Calculated properties

compound	symmetry	system	functional	remark	result	observed
tetragonal intermetallic MnFe2Pd2Ni7	P-4m2	palladium-site gold, 1 in every 8 substituted	r2SCAN	-	N(E) within ~0.4 eV of EF 0.554 states/eV per atom; spin polarization around the Fermi energy -49.88 %; total magnetization of the cell 63.72 μB; largest local magnetic moment (spin contribution) 3.889 μB	-
monoclinic zirconium rhenium sulfide (ZrReS4)	C2/m	two-dimensional (2D) nanosheet, 2 monolayers	HSE06	-	calculated Eg^dir 0.391 eV	-
monoclinic O8Si3Zn2	C2/m	neutral silicon self-interstitial, 26-site supercell, all Δμ = 0 relative to the elemental phases	SevenNet-l3i5 (machine-learned potential)	-	formation energy 1.61 eV	-
TaNbRu5Co	P4/mmm	neutral Nb-on-Ta antisite, 32-atom cell	LDA	-	N(E) within ~0.4 eV of EF 1.132 states/eV per atom	-
monoclinic lithium ruthenium oxide (Li3RuO4)	P2/c	neutral lithium vacancy (site 2 of 3), supercell of 32 atoms	GW (G0W0 from r2SCAN)	-	calculated largest gap near EF 1.246 eV; calculated ε(lowest unoccupied) − ε(highest occupied) 1.246 eV	-
cubic intermetallic W3Mo	Fm-3m	tungsten-site tantalum (next to 8 W), 1 in every 24 substituted	r2SCAN	doubtful	N(E) within ~0.4 eV of EF 0.495 states/eV per atom	-
GaAl3PSb3	R3m	(11-20) surface, 8.5 Å film	HSE03+SOC	-	calculated VBM–CBM gap 1.23 eV	-
monoclinic Se2Te4V3	Cm	-	r2SCAN+D3(BJ)	-	calculated VBM–CBM gap 0.00 eV	-
trigonal hafnium zirconium bismuth arsenide (Hf3ZrBi2As2)	P3m1	(11-20)-oriented surface, thickness t = 3.9 Å	PBEsol	-	workfunction 4.49 eV	-
tetragonal barium gold indium germanide (Ba2AuIn4Ge3)	P-4m2	neutral indium antisite on the barium site, supercell of 30 atoms	r2SCAN+SOC	-	N(E) within ~0.4 eV of EF 0.347 states/eV per atom	-
tetragonal calcium copper arsenide (CaCu8As4)	I4/m	neutral copper self-interstitial, supercell of 26 atoms	HSE06	-	N(E) within ~0.4 eV of EF 0.205 states/eV per atom	-
tetragonal hafnium tantalum silicide (HfTaSi)	P4/nmm	(1 0 0)-oriented surface, thickness t = 9.5 Å	SCAN+rVV10	-	surface energy per unit area 2.82 J/m2	-
orthorhombic intermetallic V3RuRh4	Amm2	neutral ruthenium vacancy, supercell of 32 atoms	PBEsol	-	N(E) within ~0.4 eV of EF 1.049 states/eV per atom; spin polarization around the Fermi energy 0.83 %; total magnetization of the cell 0.697 μB; largest local magnetic moment (spin contribution) 0.214 μB	-
tetragonal intermetallic Mg2Pd	I4/mcm	(1 0 0)-oriented surface, thickness t = 12.6 Å	r2SCAN+SOC	-	workfunction 3.40 eV	-
rhombohedral platinum telluride (PtTe)	R-3m	platinum-site sodium, 1 in every 14 substituted	rVV10	-	energy of substitution 1.11 eV	-
Ca2CuO2Cl2	I4/mmm	(100) surface, 3.8 Å film	PBEsol	doubtful	workfunction 5.33 eV	-
hexagonal lithium zinc silicide (Li2ZnSi)	P6_3/mmc	-	r2SCAN	-	volume per atom 15.6 Å^3/atom	Li2ZnSi (P-3m1): volume = 16.06 Å³/atom (diffraction)
spinel ZnGa2O4	Fd-3m	Ir substituting for Zn, 1 in 4	BEEF-vdW	doubtful: it includes the strain energy of another functional's geometry	energy of substitution 5.82 eV	-
Cd6ZnSe3Te4	Cm	-	SG4	doubtful: it includes the strain energy of another functional's geometry	ΔHf -0.41 eV/atom	-
orthorhombic intermetallic Hf2ScPt2Ag3	Amm2	-	r2SCAN-L	-	N(E) within ~0.4 eV of EF 0.532 states/eV per atom; energy of mixing ΔE_mix (reference states: Sc3Pt2Ag3 and Hf3Pt2Ag3, both in space group P-62m) -6.446 meV atom⁻¹	-
intermetallic YbIr	-	slab cut parallel to the (110) plane, ~12 Å thick, outermost Ir replaced by Pd	LDA	-	workfunction 3.68 eV	-
InAlSe2	R3m	(11-20) surface, 9.3 Å film	r2SCAN-L	-	ionization potential (IP) 4.90 eV	-
CdZn2HgSe3Te	Cm	-	HSE06	-	calculated VBM–CBM gap 1.11 eV	-
V4Mo4Cr	I4/mmm	-	PBEsol	without LO-TO splitting	maximum zone-center phonon frequency (no LO-TO splitting) 321 cm-1	-